Simulation summary

the RPA on formation and cohesion (on r2SCAN's orbitals) gives Ti3PtN (space group Pm-3m) (remark: from hcp Ti) an energy of formation from the elements within the RPA of -1.22 eV per atom. the RPA on formation and cohesion (on r2SCAN's orbitals) gives NaSCN (space group Pnma) an energy of formation from the elements within the RPA of -0.45 eV per atom and an atomisation energy per atom within the random phase approximation (RPA) of 4.36 eV per atom. Experiment gives it a formation enthalpy of -39.94 kcal/mol (298 K). the RPA on formation and cohesion (on r2SCAN's orbitals) gives ZrTi2H4 (space group I4_1/a) (remark: from hcp Zr and hcp Ti) an energy of formation from the elements within the RPA of -0.42 eV per atom. the RPA on formation and cohesion (on r2SCAN's orbitals) gives ScMo2O6 (space group P4_2/mnm) an energy of formation from the elements within the RPA of -2.39 eV per atom and an atomisation energy per atom within the random phase approximation (RPA) of 5.88 eV per atom. the RPA on formation and cohesion (on r2SCAN's orbitals) predicts that K2P (space group R-3m) has an energy of formation from the elements within the RPA of -0.36 eV per atom. the RPA on formation and cohesion (on r2SCAN's orbitals) gives LaAgTa2O7 (space group I-4m2) an energy of formation from the elements within the RPA of -2.82 eV per atom. the RPA on formation and cohesion (on r2SCAN's orbitals) predicts that ZrTaC2 (space group R-3m) (remark: from hcp Zr) has an energy of formation from the elements within the RPA of -0.93 eV per atom. the RPA on formation and cohesion (on r2SCAN's orbitals) predicts that powellite (CaMoO4) has an energy of formation from the elements within the RPA of -2.63 eV per atom and an atomisation energy per atom within the random phase approximation (RPA) of 5.58 eV per atom. Experiment gives it a formation enthalpy of -1541.4 kJ/mol, or -2.6626 eV/atom (single crystal, 298 K). the RPA on formation and cohesion (on r2SCAN's orbitals) gives Sr2MgTeO6 (space group C2/m) an energy of formation from the elements within the RPA of -2.61 eV per atom and an atomisation energy per atom within the random phase approximation (RPA) of 4.75 eV per atom. the RPA on formation and cohesion (on r2SCAN's orbitals) gives CuAu-type MgIn (remark: from fcc In) an energy of formation from the elements within the RPA of -0.104 eV per atom. the RPA on formation and cohesion (on r2SCAN's orbitals) gives SrMg2N2 (space group P-3m1) an energy of formation from the elements within the RPA of -0.87 eV per atom and an atomisation energy per atom within the random phase approximation (RPA) of 3.63 eV per atom. the RPA on formation and cohesion (on r2SCAN's orbitals) gives TiN (remark: from hcp Ti) an energy of formation from the elements within the RPA of -1.765 eV per atom. In experiments on it, the formation enthalpy is -338.1 kJ/mol (cubic, 298 K). the RPA on formation and cohesion (on r2SCAN's orbitals) predicts that In2Se2S (space group R3m) (remark: from fcc In) has an energy of formation from the elements within the RPA of -0.673 eV per atom. the RPA on formation and cohesion (on r2SCAN's orbitals) gives B2 MnZn (space group Pm-3m) (remark: from α-Mn) an energy of formation from the elements within the RPA of -0.113 eV per atom. the RPA on formation and cohesion (on r2SCAN's orbitals) gives Heusler Co2VGa (remark: from ferromagnetic hcp Co) an energy of formation from the elements within the RPA of -0.266 eV per atom. In experiments on it, the formation enthalpy is -113 kJ/mol (at 298 K, by direct synthesis calorimetry). the RPA on formation and cohesion (on r2SCAN's orbitals) predicts that Cu2GeSeS2 (space group Cmc2_1) has an energy of formation from the elements within the RPA of -0.38 eV per atom and an atomisation energy per atom within the random phase approximation (RPA) of 3.42 eV per atom. the RPA on formation and cohesion (on r2SCAN's orbitals) gives Zr2Si (space group I4/mcm) (remark: from hcp Zr) an energy of formation from the elements within the RPA of -0.80 eV per atom. In experiments on it, the formation enthalpy is -50 kcal/mol, or -0.723 eV/atom (CuAl2 type, 298 K). the RPA on formation and cohesion (on r2SCAN's orbitals) predicts that CoZn3 (space group I4/mmm) (remark: from ferromagnetic hcp Co) has an energy of formation from the elements within the RPA of 0.01 eV per atom. the RPA on formation and cohesion (on r2SCAN's orbitals) predicts that Ba(ClO3)2·H2O (space group C2/c) has an energy of formation from the elements within the RPA of -0.85 eV per atom and an atomisation energy per atom within the random phase approximation (RPA) of 3.01 eV per atom. Experimentally, Ba(ClO3)2·H2O (C2/c) has a formation enthalpy of -1066 kJ/mol for Ba(ClO3)2(H2O), or -0.9207 eV/atom (298 K). the RPA on formation and cohesion (on r2SCAN's orbitals) gives ScMg2Zn (space group F-43m) an energy of formation from the elements within the RPA of -0.11 eV per atom and an atomisation energy per atom within the random phase approximation (RPA) of 2.06 eV per atom. the RPA on formation and cohesion (on r2SCAN's orbitals) gives Ba3SrI8 (space group Pm) an energy of formation from the elements within the RPA of -2.06 eV per atom and an atomisation energy per atom within the random phase approximation (RPA) of 3.43 eV per atom. the RPA on formation and cohesion (on r2SCAN's orbitals) predicts that BaCaNI (space group R-3m) has an energy of formation from the elements within the RPA of -1.24 eV per atom and an atomisation energy per atom within the random phase approximation (RPA) of 3.57 eV per atom. the RPA on formation and cohesion (on r2SCAN's orbitals) gives dolomite-type SrSn(BO3)2 (remark: from white Sn) an energy of formation from the elements within the RPA of -2.68 eV per atom. the RPA on formation and cohesion (on r2SCAN's orbitals) gives Fe13Ir3 (space group Pm-3m) an energy of formation from the elements within the RPA of -0.076 eV per atom and an atomisation energy per atom within the random phase approximation (RPA) of 4.86 eV per atom. the RPA on formation and cohesion (on r2SCAN's orbitals) predicts that NiAs-type CuSn (space group P63/mmc) (remark: from white Sn) has an energy of formation from the elements within the RPA of -0.072 eV per atom. the RPA on formation and cohesion (on r2SCAN's orbitals) predicts that Ca2SbH (space group P4/nmm) has an energy of formation from the elements within the RPA of -0.98 eV per atom and an atomisation energy per atom within the random phase approximation (RPA) of 3.02 eV per atom. the RPA on formation and cohesion (on r2SCAN's orbitals) predicts that Ge2Te3 (space group C2) has an energy of formation from the elements within the RPA of -0.03 eV per atom and an atomisation energy per atom within the random phase approximation (RPA) of 2.90 eV per atom. the RPA on formation and cohesion (on r2SCAN's orbitals) gives low-pressure Mg3BN3 an energy of formation from the elements within the RPA of -1.01 eV per atom and an atomisation energy per atom within the random phase approximation (RPA) of 4.44 eV per atom. the RPA on formation and cohesion (on r2SCAN's orbitals) predicts that BaMo6S8 (space group R-3) has an energy of formation from the elements within the RPA of -1.00 eV per atom and an atomisation energy per atom within the random phase approximation (RPA) of 5.11 eV per atom. the RPA on formation and cohesion (on r2SCAN's orbitals) predicts that K2BaTa2O7 (space group I4/mmm) has an energy of formation from the elements within the RPA of -2.971 eV per atom. the RPA on formation and cohesion (on r2SCAN's orbitals) gives alpha-LaB3O6 an energy of formation from the elements within the RPA of -2.99 eV per atom. the RPA on formation and cohesion (on r2SCAN's orbitals) gives anti-Ruddlesden–Popper Ca4As2O (remark: from grey As) an energy of formation from the elements within the RPA of -1.89 eV per atom.